Calculated properties

We ran PBE+D4 on AlAs2Ga2Sb (Imm2) and found that its volume is 24.9 Å³ per atom.
When Ga2Pt3Sn2 (Cm) is calculated with SevenNet-l3i5 (machine-learned potential), the G_Hill is 20.93 GPa, the Young's modulus E in the Hill approximation is 58.88 GPa, the ν (Hill average) is 0.406, the v_L (polycrystal) is 3.378 km/s, the aggregate shear-wave velocity V_S is 1.340 km/s and the Debye temperature derived from elastic moduli is 167.7 K.
We ran GGA-PBEsol on GeSiTi2 (C2/m) (biaxially strained by -3.6% in the (001) plane) and found that its lattice constant a is 8.084 Å, its unit-cell parameter b is 3.497 Å, its unit-cell parameter c is 4.502 Å, its density is 5.614 g/cm3, its mean NN distance is 2.551 Å and its minimum distance from Si to its nearest neighbors is 2.541 Å.
When AuFeSe2 (R3m) is calculated with SCAN, the DOS within ~0.2 eV of E_F is 0.818 states/eV per atom, the mean Fermi speed is 2.159 10⁵ m/s, the spin polarization P close to the Fermi level is -48.68 % and the highest spin magnetic moment among all atomic sites is 3.535 μB.
We ran GGA-PBE on Al3CoCu (I4mm) (biaxially strained by +2% in the (001) plane) (remark: doubtful) and found that its E(ε) − E(0) is 4.156 meV per atom.
When HfO9Pb3Ti2 (Cmm2) is calculated with GGA-PBE (remark: doubtful: it includes the strain energy of another functional's geometry), the enthalpy of formation is -2.38 eV/atom.
When C3Hf2Ta (P-3m1) is calculated with SevenNet-l3i5 (machine-learned potential), the volume is 12.1 Å³ per atom.
We ran PET-MAD-S 1.6 (machine-learned potential) on Ag5V4 (I4/mmm) and found that its wavenumber of the lowest-lying optical phonon at the Brillouin zone centre (negative if imaginary) is -29.40 cm-1.
We ran DFT-LDA on AlGaP2 (P3m1) and found that its Debye temperature derived from elastic moduli is 469.0 K.
We ran PET-OMAD-S (machine-learned potential) on BeLiP (P4/nmm) (biaxially strained by +1% in the (001) plane) and found that its volume is 13.0 Å³ per atom. In the lab, unstrained BeLiP (P4/nmm) shows a volume of 13.15 Å³/atom (diffraction).
When BrClTi (Fddd) is calculated with GGA-PBE, the highest spin magnetic moment among all atomic sites is 1.635 μB and the energy relative to the P4/nmm ordering is -3.075 meV per atom.
We ran vdW-DF-cx on TiMoS2Se2 (P3m1) (on the lattice of WMoS2Se2) and found that its calculated bandgap is 0.00 eV.